DFT results

1. beta-Sn (space group I41/amd): SCAN average DOS within approximately ±0.2 eV of the Fermi level 0.471 states/eV per atom, average Fermi velocity 13.05 10⁵ m/s
2. Rb5Cl4I (space group P4/mmm), under 1 GPa pressure: DFT-PBE volume strain εV -7.131 %
3. Mg2Zn2STe3 (space group Pm), under biaxial strain of +1.6% in the (001) plane: PET-OMAD-S (machine-learned potential) E_strained − E_unstrained 3.448 meV per atom, mean in-plane normal stress in the tension-positive convention 1.194 GPa
4. Ca2Au2Pb (space group P4/mbm), ε_[110] = -1%, uniaxial: DFT-PBE V/N 25.7 Å³/atom [lab value: unstrained Ca2Au2Pb (P4/mbm): volume 24.72 Å³/atom (293 K, diffraction)]
5. fcc iron (space group Fm-3m): PET-OMat-S (machine-learned potential) (remark: not the ground state) bulk modulus 106 GPa [lab value: bulk modulus 127 GPa (fcc, zero-pressure value from linear pressure fit, synchrotron X-ray diffraction)]
6. Ni10Zn3Si3 (space group Amm2), under biaxial strain of +1.5% in the (010) plane: DFT-PBE average DOS within approximately ±0.4 eV of the Fermi level 0.531 states/eV per atom
7. Mg5Zn2O7 (space group I4/mmm): DFT-PBE hole effective mass (harmonic mean over directions) 0.869 m_0, GH 100.2 GPa, E_VRH 247.8 GPa, elastic stiffness c11 304.3 GPa, elastic stiffness c12 56.83 GPa
8. Ti4S7Se (space group R3m): DFT-PBEsol V/N 18.8 Å³/atom
9. tetragonal zirconium oxysulfide (space group P4/nmm): GW (G0W0@PBE) calculated electronic band gap 1.70 eV
10. Ca6SnBiN2 (space group Fm-3m): DFT (LDA) average DOS within approximately ±0.2 eV of the Fermi level 0.440 states/eV per atom, GH 46.85 GPa, E_VRH 111.8 GPa, elastic stiffness c11 120.2 GPa, elastic stiffness c12 30.95 GPa, elastic stiffness c44 48.37 GPa
11. Mg2Cd2P2BrCl (space group C2), +0.5% uniaxial strain along [010]: DFT-PBE V/N 28.9 Å³/atom
12. Ga3AsSb2 (space group I-4m2), +1.5% biaxial strain in the (001) plane: LAK mean in-plane normal stress in the tension-positive convention 1.480 GPa